Computed values

formula; symmetry; case; theory; remark; result; measured
O3-lithium chromium oxide; -; uniaxial [0001] strain of +1.6%; HSE03; not the ground state; largest spin moment on one atom 2.869 μB; unstrained LiCrO2 (R-3m): ordered moment = 2.68 μB (for Cr, give or take 0.13)
monoclinic NaAgMnTe2; Cm; at 0.5 GPa; hybrid DFT (HSE06); -; largest spin moment on one atom 4.458 μB; -
orthorhombic EuRe4Ge2; Pnnm; -; PBE+U; -; largest spin moment on one atom 6.660 μB; -
CoO; P63mc; -; r2SCAN+SOC; not the ground state; "largest spin moment on one atom 2.559 μB; largest orbital moment on one atom, in size 0.089 μB"; CoO (rock salt, Fm-3m): ordered moment = 3.8 μB (for Co)
Na2ScRuO6; P4/mmm; P4/mmm order with 67% unlike pairs; hybrid DFT (HSE06); -; largest spin moment on one atom 0.621 μB; -
trigonal SrCoGaO6; P312; -; hybrid DFT (HSE06); -; largest spin moment on one atom 0.913 μB; -
trigonal MgMn3SSe3; P3m1; -; hybrid DFT (HSE06); -; largest spin moment on one atom 4.543 μB; -
tetragonal Zn2VSe4; I-4; under biaxial strain of +2.4% in the (001) plane, other dimensions fixed; hybrid DFT (HSE06); -; largest spin moment on one atom 1.219 μB; -